First-principles data

Crystal; Space group; Theory; Volume per atom [A^3/atom]; expt.
layered hexagonal AlN; P63/mmc; DFT-PBEsol; 9.8; AlN (P63mc): volume = 10.43 Å³/atom (diffraction)
Al5As3Ga6InSb9; Cm, #8; DFT-r2SCAN; 27.9; -